Computed values

MgPbSe2 (magnesium lead selenide) (R3m) was studied in DFT (LDA) (remark: without LO-TO splitting), where its top zone-centre optical mode equals 281 cm⁻¹.
shandite-type Pd3Pb2Se2 was studied in DFT-r2SCAN, where its volumetric mass density equals 9.695 g/cm³, its mean nearest-neighbour distance equals 2.616 Å, its lattice constant a equals 6.014 Å, its lattice parameter c equals 14.63 Å and its average of the 2 shortest interatomic distances from the Pd site equals 2.463 Å. Measurements on it find a = 5.893, c = 14.621 Å (diffraction). Measurements on Pd3Pb2Se2 (phase not stated) find a density of 10.1 g/cm³ (calculated from X-ray cell).
HfTiN2 (C2/m) (+1.6% biaxial strain in the (001) plane) was studied in DFT-r2SCAN, where its atomic volume equals 10.9 Å³ per atom.
Within DFT (LDA), ordered Na0.5Li0.5NbO2 (P-3m1) is found to have a hole effective mass (harmonic mean over directions) of 0.661 m_e.
Within DFT-PBE, Li2NbBiO6 (lithium niobium bismuth oxide) (R-3) is found to have a bulk elastic modulus of 119 GPa.
Ta5As4 (I4/m) was studied in AM05, where its heat of formation equals -0.53 eV atom⁻¹.
Within DFT-r2SCAN, CrSb2 (Fdd2) is found to have a DOS within ~0.4 eV of E_F of 0.255 states/eV per atom and a maximum site-projected spin moment of 3.110 μB. Measurements on CrSb2 (marcasite, Pnnm) find an ordered moment of 1.94 μB (for Cr, neutron diffraction).
Sc3InN4 (C2/m) (-1.5% uniaxial strain along [001]) was studied in DFT-PBE, where its maximum distance from N to its first-shell neighbors equals 2.354 Å and its average strain perpendicular to the loading direction equals 0.305 %.
W3MoO12 (I4mm) (-1.5% biaxial strain in the (100) plane) was studied in PET-OMat-S (machine-learned potential), where its atomic volume equals 13.9 Å³ per atom.
Within DFT-PBE, Ca2LaFeO6 (R-3) (-2.4% biaxial strain in the (0001) plane) is found to have an atomic volume of 13.1 Å³ per atom.
An atomically thin sheet of ordered GeS0.5Se0.5 (+0.5% uniaxial strain in its plane, at right angles to a shortest lattice vector) was studied in DFT-PBEsol (remark: without LO-TO splitting), where its top zone-centre optical mode equals 309 cm⁻¹.
BaSrCuO3 (barium strontium copper oxide) (C2/m) (C2/m order with 56% unlike pairs) was studied in DFT-PBE, where its heat of formation equals -2.01 eV atom⁻¹.
PbSn2SSe2 (P-3m1) (-3.6% biaxial strain in the (11-20) plane, other dimensions held) was studied in DFT-PBEsol, where its mean nearest-neighbour distance equals 2.826 Å, its shortest Pb–X distance (X in the first shell) equals 2.931 Å and its maximum distance from Pb to its first-shell neighbors equals 2.982 Å.
Within r2SCAN+D3(BJ), BePbN2 (beryllium lead nitride) (P-6m2) (remark: doubtful) is found to have a DOS within ~0.2 eV of E_F of 0.224 states/eV per atom.
LaAu3SiAl (P2/m) (-4.5% uniaxial strain along [100]) was studied in PET-MAD-S 1.6 (machine-learned potential), where its atomic volume equals 19.2 Å³ per atom.
CsKTeCl6 (F-43m) (+1.5% biaxial strain in the (111) plane) was studied in r2SCAN+D3(BJ) (remark: doubtful), where its average electron effective mass equals 0.71 m_e.
Within DFT-PBEsol, orthorhombic tridymite (silica) (C2221) is found to have a lattice constant a of 4.975 Å, a lattice constant b of 8.842 Å, a lattice parameter c of 8.331 Å, a volumetric mass density of 2.178 g/cm³ and a mean nearest-neighbour distance of 1.624 Å. Experimentally, it has a = 5.034, b = 8.755, c = 8.212 Å (diffraction, on the paper's own axes) and a density of 2.26 g/cm³ (α-tridymite).
Within HSE06@PBE, a sheet of WMoS2Se2 (+2.25% biaxial strain in its plane) is found to have an EA of 3.93 eV.
SbB3N2P2 (Pm) (at 20 GPa) was studied in DFT-PBE, where its DOS within ~0.2 eV of E_F equals 0.185 states/eV per atom.
La2PtGeO6 (R-3) was studied in MACE-MPA-0 (machine-learned potential), where its lowest q = 0 optical phonon frequency ν_opt (minus sign if imaginary) equals -109.2 cm⁻¹.
the Ir-Fe compound IrFe (R-3m) was studied in DFT-PBEsol, where its calculated electronic band gap equals 0.00 eV.
monoclinic sodium carbonate was studied in HSE06@PBE, where its calculated lowest direct bandgap equals 5.707 eV.
Within DFT-PBE, CrAl4B10 (P6/mmm) is found to have an atomic volume of 8.4 Å³ per atom.
Within DFT (LDA), ordered Ga0.5Al1.5O3 (Pm) is found to have a calculated electronic band gap of 3.07 eV. As measured, Ga0.5Al1.5O3 (alloy, R-3c) has a band gap of 7.88 eV (film, XPS energy-loss onset).